DFT results

HSE gives V_N^× (next to 3 Ta, 1 Ti and 2 Zr) in Ta2TiZrN4 (Pmm2) (relative to the pure elements, supercell of 32 atoms) (remark: doubtful: it includes the strain energy of another functional's geometry) a formation energy of 2.93 eV. r²SCAN gives Ga_In (6-fold site) in Sn3In7 (P6_3mc) (1 of 28 replaced) a density of states within about 0.4 eV of the Fermi level of 0.471 states/eV per atom. r²SCAN+SOC predicts that GaB2P3 (Imm2) has a hole mass (harmonic mean over directions) of 0.273 m_e. r²SCAN predicts that a (11-20) slab of Al2InNAs2 (P3m1) (film 7.7 angstroms in thickness) has an ionization energy of 5.53 eV. rVV10 gives a neutral S vacancy (site 1 of 3) in BaMgSiS4 (P21/m) (28-atom cell, from the pure elements) (remark: doubtful: it includes the strain energy of another functional's geometry) a formation energy of 2.41 eV. HSEsol predicts that the (100) surface of MgZn4Se5 (I-4) (9.0 Å film) has an electron affinity of 4.18 eV. GGA-PBEsol gives V_Al^× in AlMoWTi (F-43m) (supercell size: 32 atoms) a density of states within about 0.4 eV of the Fermi level of 0.701 states/eV per atom. HSE gives NiFeAs (P31m) (remark: not the ground state) a density of states within about 0.4 eV of the Fermi level of 0.245 states/eV per atom, a spin polarisation near the Fermi level of 21.38 % and a largest spin moment on one atom of 3.269 μB. rVV10 gives Ge2SbS3 (P2_1/m) a density of states within about 0.4 eV of the Fermi level of 0.216 states/eV per atom, a shear modulus (Hill average) of 12.08 GPa, a Young's modulus (Hill average) of 30.92 GPa and a Poisson's ratio (Hill average) of 0.280. GGA-PBEsol gives V_Mg^× in Mg3Ca4H14 (P31m) (relative to the pure elements, supercell of 63 atoms) a formation energy of 2.33 eV. MVS gives Ge substituting for Fe in Co2FeAl (Fm-3m) (1 in 8) a density of states within about 0.4 eV of the Fermi level of 0.529 states/eV per atom, a spin polarisation near the Fermi level of -30.65 %, a net spin moment of the cell of 38.58 μB and a largest spin moment on one atom of 2.995 μB. r²SCAN predicts that a (110) slab of NaFr2AsBr6 (Fm-3m) (film 11.7 angstroms in thickness) has an ionization energy of 6.22 eV. As measured, bulk Bi2O2BrI (alloy, P4/nmm) has a band gap of 1.81 eV (diffuse-reflectance absorption edge). PBEsol+D3(BJ) gives a freestanding sheet of Bi2O2BrI (P4mm) (2-layer slab) a calculated band gap of 1.34 eV. r²SCAN predicts that Pb2Mg2Se3Te (P1) has a lattice constant a of 4.169 Å, a lattice constant b of 7.242 Å and a lattice constant c of 7.589 Å. vdW-DF-C09 gives a freestanding sheet of InSn2SbTe5 (Cmc2_1) (2-layer slab) an ionization energy of 4.48 eV. vdW-DF2 predicts that Sc2Fe3RuC2P2 (Cm) (remark: doubtful: it includes the strain energy of another functional's geometry) has a formation energy of -0.54 eV/atom.